- Ag16HfSn7Te16Se8 (Pm): r2SCAN+rVV10 E_f -0.19 eV/atom
- Ca2P2Se6 (P2_1/c): DFT (r2SCAN) cell volume per atom 25.3 Å³/atom [measured: volume 24.90 Å³/atom (diffraction)]